Calculated properties

When the Zr-Pt-In compound ZrPtIn<sub>5</sub> (space group P4/mmm, #123) is calculated with DFT-PBEsol (remark: without LO-TO splitting), the top zone-centre optical mode is 179 1/cm.
When W3MoN4 (space group Pm) is calculated with AM05, the DOS near E<sub>F</sub> (about ±0.2 eV) is 0.674 states/eV per atom.
When the tantalum tungsten nitride TaW<sub>2</sub>N<sub>3</sub> (space group P4/mmm, #123) is calculated with DFT-PBEsol, the heat of formation is -0.68 eV/atom.
We ran PET-MAD-S 1.6 (machine-learned potential) on BAl6P6As (space group R3m) and found that its G<sub>Hill</sub> is 49.41 GPa, its aggregate Young's modulus Y (VRH) is 124.0 GPa, its c<sub>11</sub> is 151.7 GPa, its c<sub>12</sub> is 51.67 GPa, its c<sub>13</sub> is 41.61 GPa and its c<sub>33</sub> is 184.5 GPa.
We ran PBEsol+D3 on the magnesium zinc cadmium selenide Mg<sub>4</sub>ZnCdSe<sub>6</sub> (space group P1, #1) and found that its calculated bandgap is 1.84 eV.
We ran SOGGA11 on BaSiN<sub>2</sub> (space group I-42d, #122) (+0.8% (110) biaxial strain) (remark: without LO-TO splitting) and found that its top zone-centre optical mode is 998 1/cm.
When SiSSe (space group C2/m, #12) (at p = 2 GPa) is calculated with DFT (LDA) (remark: doubtful: it relaxed to a cell whose proportions differ from the given one's by over 8%), the volume per atom is 22.3 Å³/atom.
We ran DFT-r2SCAN on the sodium lead iodide Na<sub>2</sub>PbI<sub>4</sub> (space group Cmmm, #65) (-2.4% (001) biaxial strain) and found that its ε(0) is 10.4.
We ran MS1 on SrRu<sub>2</sub>S<sub>4</sub>O<sub>2</sub> (space group C2, #5) (-1% (001) biaxial strain) and found that its DOS near E<sub>F</sub> (about ±0.2 eV) is 0.507 states/eV per atom.
We ran DFT-r2SCAN on Cd<sub>4</sub>Zn<sub>2</sub>Se<sub>5</sub>Te (space group P3m1, #156) (at p = 2 GPa) (remark: without LO-TO splitting) and found that its top zone-centre optical mode is 232 1/cm.
When the Li-Zr compound LiZr<sub>3</sub> (space group Pmmn, #59) is calculated with DFT-PBEsol (remark: without LO-TO splitting), the top zone-centre optical mode is 375 1/cm.
When the francium scandium telluride FrScTe<sub>2</sub> (space group P6<sub>3</sub>/mmc, #194) is calculated with SCAN, the heat of formation is -1.37 eV/atom.
We ran DFT-r2SCAN on CaRh3GaGe (space group P-6m2) and found that its DOS near E<sub>F</sub> (about ±0.2 eV) is 0.449 states/eV per atom, its direction-averaged Drude plasma frequency is 5.646 eV, its basal-plane Drude plasma energy ħω_p is 3.079 eV, its unscreened plasma frequency along c is 8.756 eV, its orientationally averaged ρλ figure of merit is 11.71 10⁻¹⁶ Ω m² and its basal-plane ρλ is 30.33 10⁻¹⁶ Ω m².
We ran DFT (LDA) on the chromium silver telluride CrAgTe<sub>4</sub> (space group P2/m, #10) (remark: not the ground state) and found that its DOS near E<sub>F</sub> (about ±0.2 eV) is 0.423 states/eV per atom, its spin polarisation near the Fermi level is -21.11 % and its largest on-site spin moment is 2.757 μB.
We ran rVV10 on BBr3 (space group P63/m) (at 1 GPa) and found that its volume per atom is 27.2 Å³/atom. In experiments on BBr3 (P63/m) at ambient pressure, the volume is 30.65 Å³/atom (diffraction).
We ran DFT-r2SCAN on ordered PtI<sub>0.5</sub>Br<sub>1.5</sub> (space group P1, #1) ((001) biaxial strain, ε<sub>∥</sub> = -3%, ε<sub>⊥</sub> = 0) and found that its ε(0) is 7.6.
We ran PET-OMat-S (machine-learned potential) on La<sub>2</sub>C<sub>2</sub>N<sub>4</sub>IBr (space group Pm, #6) and found that its bulk elastic modulus is 66 GPa.
We ran HSE06+D3(BJ) on the titanium tin sulfide Ti<sub>2</sub>Sn<sub>3</sub>S<sub>10</sub> (space group P-3m1, #164) and found that its c<sub>13</sub> is 14.23 GPa, its c<sub>33</sub> is 46.74 GPa, its c<sub>44</sub> is 14.57 GPa and its Poisson's ratio (Voigt–Reuss–Hill average) is 0.228.
We ran DFT-r2SCAN on ordered Zr<sub>0.75</sub>Ti<sub>0.25</sub>O<sub>2</sub> (space group P-43m, #215) (+0.8% (001) biaxial strain) and found that its wavenumber of the lowest-lying optical phonon at the Brillouin zone centre (negative if imaginary) is 130.6 1/cm, its ⟨ε<sub>∞</sub>⟩ is 5.327, its long-wavelength refractive index n<sub>∞</sub> averaged over polarisation directions is 2.308 and its birefringence Δn (n<sub>e</sub> − n<sub>o</sub>) is 0.003.
We ran HSE06+BSE on the calcium yttrium fluoride CaY<sub>2</sub>F<sub>8</sub> (space group C2/m, #12) and found that its binding energy E<sub>b</sub> of the lowest-energy direct exciton is 2.001 eV, its E<sub>opt</sub> (first bright exciton) is 7.386 eV and its n<sub>BSE</sub>(589 nm) is 1.546.
When SnPbGe2Si8 (space group P1) is calculated with LAK, the conduction-band effective mass is 0.25 m₀.
We ran PET-OMat-S (machine-learned potential) on Cd<sub>2</sub>Ge<sub>2</sub>AsP<sub>2</sub>Sb (space group C2, #5) (in the unit cell of Cd<sub>2</sub>Sn<sub>2</sub>AsP<sub>2</sub>Sb) (remark: without LO-TO splitting) and found that its top zone-centre optical mode is 262 1/cm.
We ran PET-OMAD-S (machine-learned potential) on MoWSi2C4 (space group P3m1) and found that its bulk elastic modulus is 227 GPa.
When the zirconium molybdenum telluride ZrMoTe<sub>4</sub> (space group Pmmn, #59) is calculated with DFT (LDA), the volume per atom is 26.5 Å³/atom.